DFT results

ZnPb3S2Se2 [Pmm2]
functional: PBEsol
lowest q = 0 optical phonon frequency ν$_{opt}$ (minus sign if imaginary): -114.9 cm⁻¹

rhombohedral CsK$_2$Au$_3$Bi$_2$ [R-3m], with the lattice vectors of CsRb$_2$Au$_3$Bi$_2$
functional: r2SCAN
mean distance to the closest neighbouring atom: 3.114 Å
average nearest-neighbor distance at the 14-coordinate K site: 3.865 Å

tetragonal Fe$_3$Pd$_2$ [I4/mmm]
functional: r2SCAN
magnetic moment: 1.86 μB per atom

tetragonal Cs$_4$Li$_4$Te$_3$Se [I4mm]
functional: PET-MAD-S 1.6 (machine-learned potential)
elastic stiffness c44: 7.63 GPa
Poisson's ratio (Voigt–Reuss–Hill average): 0.249
v$_L$ (polycrystal): 2.713 km/s
polycrystalline shear wave velocity: 1.569 km/s
Debye temperature from elastic wave velocities: 160.7 K

cubic K$_2$CdF$_6$ [Fm-3m], with the lattice vectors of Rb$_2$CdF$_6$
functional: MGGAC
remark: doubtful: a missing or small moment may come from starting with too little spin, or none
density of states within about 0.2 eV of the Fermi energy: 0.993 states/eV per atom

monoclinic Sr$_2$PdPtAs$_2$ [Pc]
functional: mBEEF
volume: 23.2 Å^3/atom

tetragonal LaPtAlSi$_2$ [I4mm]
functional: HSE06
theoretical band gap: 0.00 eV

NbAl5 [Amm2]
functional: PBEsol
volume: 16.2 Å^3/atom

Sc2SeS [R3m]
functional: MS-PBEl
volume: 19.4 Å^3/atom

orthorhombic FePd$_4$Au [Pmmm]
functional: BLYP
density of states within about 0.4 eV of the Fermi energy: 0.950 states/eV per atom
spin polarization near E$_F$: -29.15 %
highest spin magnetic moment among all atomic sites: 3.143 Bohr magnetons

Zr2MnVPt4 [Cmmm]
functional: PET-OMat-S (machine-learned potential)
volume: 16.2 Å^3/atom

monoclinic TiRhCu [C2/c], +4.5% biaxial strain parallel to (010), zero out-of-plane strain
functional: PBEsol
remark: without LO-TO splitting
top zone-centre optical mode: 239 cm⁻¹

orthorhombic Sr$_2$ZnCuO$_4$ [Amm2]
functional: PBEsol+SOC
density of states within about 0.4 eV of the Fermi energy: 0.454 states/eV per atom
highest spin magnetic moment among all atomic sites: 0.476 Bohr magnetons
max. abs. orbital moment on a single atom: 0.054 Bohr magnetons

Ca2In4SO7 [R3m]
functional: r2SCAN
ε(0): 11.3

Ti2TaLi [P4/mmm]
functional: PBEsol
formation enthalpy: 0.24 eV/atom

hexagonal TiGaB [P-6m2]
functional: MACE-MPA-0 (machine-learned potential)
bulk modulus B$_0$: 151 GPa

rhombohedral Li$_2$MgHgF$_6$ [R3]
functional: QSGW
theoretical band gap: 8.28 eV

trigonal RaMgBiH [P3m1]
functional: PBEsol
ε(0): 16.5

ScSbF6 [C2/m]
functional: r2SCAN
m$_e$*: 1.02 m_e

trigonal Rh$_3$Zn$_2$Sb [P-3m1], uniaxial [11-20] strain of +1%
functional: HSE06
volume: 14.5 Å^3/atom

trigonal BaSi2 [P-3m1]
functional: TPSS
volume: 25.1 Å^3/atom
lab value: volume = 25.20 Å³/atom (diffraction)

monoclinic Bi$_2$Se$_3$ [P2$_1$/m], ε$_{biax}$ = -3% in the (100) plane
functional: PET-MAD-S 1.6 (machine-learned potential)
energy relative to the unstrained structure: 10.69 meV per atom
half-trace of the in-plane stress tensor (compression negative): -1.785 GPa

orthorhombic In$_2$S [Cmcm], -4.5% biaxial strain parallel to (001), zero out-of-plane strain
functional: r2SCAN
mean distance to the closest neighbouring atom: 2.659 Å
shortest bond length from S to its first coordination sphere: 2.628 Å
longest S bond length in the first coordination shell: 2.980 Å

orthorhombic Y$_2$MnFe$_3$Al$_4$C$_2$ [Fmmm]
functional: HSE06
theoretical band gap: 0.00 eV